Computed values

r²SCAN+rVV10 gives Th2SbN2 in I4/mmm, tetragonal a cell volume per atom of 22 Å^3/atom. Measurements on it find a volume of 22.25 Å³/atom (diffraction).

r²SCAN+U gives Ni2MgF9 in P1, triclinic an enthalpy of formation of -2.2 eV atom⁻¹.

GW (G0W0@r²SCAN) predicts that MgS2O7 (magnesium disulfate) in P21, monoclinic has a theoretical energy gap of 10.1 eV.

DFT (r2SCAN) gives FeNiLi2O4 in I-4m2, tetragonal a volumetric mass density of 4.72 g/cm³, a crystal binding energy relative to isolated atoms of 4.68 eV atom⁻¹ and a N(EF) of 0.07 per eV per atom.

DFT (r2SCAN) predicts that NiGeTeO6 in R3 has a largest atomic magnetic moment of 1.62 μ_B, a saturation magnetisation μ_0M_s of 0.24 T and a ferromagnetic stabilization energy relative to the lowest competing magnetic order of 0.0 meV per magnetic atom.

DFT-PBEsol gives Cs3AuSe2 in R-3c a volumetric mass density of 4.89 g/cm³.

r²SCAN+rVV10 predicts that GdCs2Cl5 in Cmcm, orthorhombic (remark: the magnetic order is undecided) has a largest atomic magnetic moment of 6.93 μ_B, a saturation magnetisation μ_0M_s of 0.00 T and a ferromagnetic stabilization energy relative to the lowest competing magnetic order of 0.0 meV per magnetic atom.

DFT (r2SCAN) gives MgRa2TeO6 in Fm-3m, cubic a volumetric mass density of 8.20 g/cm³, a formation energy ΔEcp relative to the most competing phases of -47 meV/atom and a crystal binding energy relative to isolated atoms of 4.81 eV atom⁻¹.